[r2SCAN] Sn4Al (P2/c): volume = 26.2 Å³/atom
[r2SCAN] InPdHfLi (F-43m): volume = 16.9 Å³/atom
[r2SCAN] ScYSr2S4 (P2/m): volume = 22.8 Å³/atom
[r²SCAN+rVV10] BaSnOTe (Pnma): volume = 27.9 Å³/atom
[r²SCAN+U] Mn3Cr2VP6O24 (P1): volume = 11.8 Å³/atom
[r2SCAN] AgPtZr4 (P4/mmm): volume = 20.7 Å³/atom
[r2SCAN] Fe4CoGe2 (R-3m): volume = 12.1 Å³/atom
[r2SCAN] MoW4Ta (P-3m1): volume = 16.1 Å³/atom
[r2SCAN] Sc3Sb (Pmmn): volume = 22.5 Å³/atom
[r2SCAN] K4Nb8SiO34P4 (P-4m2): volume = 14.2 Å³/atom; vs measured: volume 14.14 Å³/atom (diffraction)
[r²SCAN+rVV10] AlBr2Cl (Amm2): volume = 26.9 Å³/atom
[r2SCAN] Mn2SrP4 (I4/mmm): volume = 18.0 Å³/atom